Formula & Space group & Case & Theory & Remark & Result & experimental value \\
\hline
Cd2Mg5Zn3Te10 & Pm & - & DFT-LDA & doubtful: it includes the strain energy of another functional's geometry & ΔE$_{mix}$ vs. R3m CdZn$_4$Te$_5$ and R3m CdMg$_4$Te$_5$ 11.65 meV/atom & - \\
PdPtSe$_2$S$_2$ & P$\bar{1}$ & - & GGA-PBEsol & - & ΔE$_{mix}$ vs. P21/c PdSeS and P21/c PtSeS 2.537 meV/atom & - \\
Zr$_2$GeSiO$_8$ & I$\bar{4}$ & neutral O vacancy (next to 1 Ge), 24-atom cell, chemical potentials of the pure elements & GGA-PBE & - & formation energy E$_f$ 3.59 eV & - \\
zinc-blende gallium(III) nitride & - & - & r²SCAN & - & bulk modulus K 195 GPa & GaN (hexagonal): bulk modulus 210 GPa (derived from measured elastic constants, Brillouin scattering) \\
ordered Mg$_{0.25}$Zn$_{0.75}$O & Pm$\bar{3}$m & neutral Mg antisite on the Zn site, 32-atom supercell & PW91 & - & calculated width of the largest electronic gap close to E$_F$ 1.391 eV; calculated energy gap between occupied and unoccupied states 1.391 eV & Mg0.25Zn0.75O (alloy, wurtzite, P63mc): band gap 3.8 eV (film, 300 K, optical absorption) \\
InSe & Pnnm & (001) surface, 10.3 Å film & LAK & - & EA 4.49 eV & InSe (layered, R3m): electron affinity 4.45 eV (few layers) \\
nisbite (nickel diantimonide) & - & (010) facet, film thickness 6.4 Å & GGA-PBEsol & - & density of states N(E) averaged over approximately E$_F$ ± 0.2 eV 0.908 states/eV per atom & - \\
Si$_4$GeC$_3$ & P$\bar{4}$3m & - & WC & doubtful: it includes the strain energy of another functional's geometry & ΔE$_{mix}$ vs. F$\bar{4}$3m SiGe and F$\bar{4}$3m SiC 383.7 meV/atom & - \\
As2Se3 & C2/m & - & rev-vdW-DF2 & - & volume 24.3 Å³ per atom & volume 23.13 Å³/atom (diffraction) \\
hexagonal close-packed metallic rhodium (0001) surface & - & film thickness 6.6 Å & revPBE & - & calculated band gap 0.00 eV & bulk Rh (Fm-3m): band gap 0 eV (a metal, no gap) \\
ThPt$_2$Si$_2$ (100) surface & P4/nmm & film thickness 4.3 Å & r²SCAN & - & surface energy 1.53 J/m2 & - \\
cesium strontium iodide & P1 & - & GGA-PBE & - & volume 54.9 Å³ per atom & - \\
B11 TiCu (100) surface & - & film thickness 4.6 Å & WC & - & DOS at the Fermi level 0.911 states/eV per atom & - \\
güggenite (MgCu$_2$O$_3$) & - & (100) facet, film thickness 8.0 Å & DFT-LDA & doubtful: it includes the strain energy of another functional's geometry & surface energy 1.27 J/m2 & - \\
calcium difluoride & - & (010)-oriented film, roughly 7 Å in thickness, outermost F sites occupied by Br & GGA-PBE & - & calculated smallest valence-to-conduction band gap at the same k-point 4.841 eV & - \\
caesium hexafluoroantimonate (11$\bar{2}$0) surface & R$\bar{3}$ & film thickness 8.2 Å & GGA-PBE & - & ionization energy 9.51 eV & - \\
ε-FeSi-type nickel monosilicide (001) surface & - & film thickness 9.0 Å & r²SCAN & - & surface energy 0.90 J/m2 & - \\
Ge3Si & P63mc & (10-10) surface, 6.9 Å film, hydrogen-capped & GGA-PBE & - & EA 3.50 eV & - \\
ordered AlP$_{0.5}$As$_{0.5}$ & Pmc2$_1$ & - & PET-OMAD-S (machine-learned potential) & - & ΔE$_f$ -0.49 eV atom⁻¹ & - \\
HfWFe$_4$ & P6$_3$mc & - & GGA-PBEsol & doubtful & volume 12.4 Å³ per atom & - \\
GeSb2SeTe3 & - & neutral Ge vacancy in a sheet, 28-atom cell & GGA-PBEsol & doubtful & WF 5.17 eV & - \\
Hg$_2$ZnSeTe$_2$ & I$\bar{4}$m2 & - & SevenNet-0+D3(BJ) (machine-learned potential) & - & volume 31.0 Å³ per atom & - \\
RuCu$_2$Al$_3$ & Pmma & Fe-for-Al substitution (next to 6 Al, 4 Cu and 4 Ru), on 1 of 12 sublattice sites & GGA-PBEsol & - & density of states N(E) averaged over approximately E$_F$ ± 0.4 eV 0.343 states/eV per atom; spin polarization near the Fermi level -4.35 %; net spin magnetic moment per cell 3.091 Bohr magnetons; largest on-site spin moment 2.679 Bohr magnetons & - \\
ThCu$_2$H$_2$ & P6/mmm & neutral H vacancy, 30-atom supercell & r²SCAN & - & maximum host-atom displacement 0.066 Å & - \\
ordered Hf$_{0.5}$Ti$_{0.5}$Br$_4$ & P2 & - & PBE+D3(BJ) & - & average nearest-neighbor distance for bromine atoms 2.500 Å & - \\
InGaN2 & - & (11-20) film, about 8 Å thick (on the ordered crystal's own axes) & DFT-LDA & - & ionization energy 5.72 eV & - \\
HfZr$_2$TiSi$_4$ & Pm & - & GGA-PBE & doubtful: it includes the strain energy of another functional's geometry & ΔE$_f$ -0.85 eV atom⁻¹ & - \\
AlGaSb2 & P-4m2 & - & GGA-PBE & - & calculated band gap 0.40 eV & - \\
Cu$_4$OSe & P$\bar{4}$3m & - & GGA-PBEsol & - & calculated band gap 1.11 eV & - \\
B2 CoAl & Pm-3m & (110) surface, 5.9 Å film & GGA-PBE & - & density of states N(E) averaged over approximately E$_F$ ± 0.2 eV 0.807 states/eV per atom & - \\
InGa$_4$AlP$_6$ & P3m1 & neutral Al antisite on the P site (site 2 of 6), 36-atom supercell & GGA-PBEsol & doubtful & net spin magnetic moment per cell 0.250 Bohr magnetons; largest on-site spin moment 0.020 Bohr magnetons & - \\
zinc-blende gallium(III) antimonide (110) surface & F$\bar{4}$3m & film thickness 17.3 Å & rVV10 & doubtful: it includes the strain energy of another functional's geometry & surface energy 0.61 J/m2 & - \\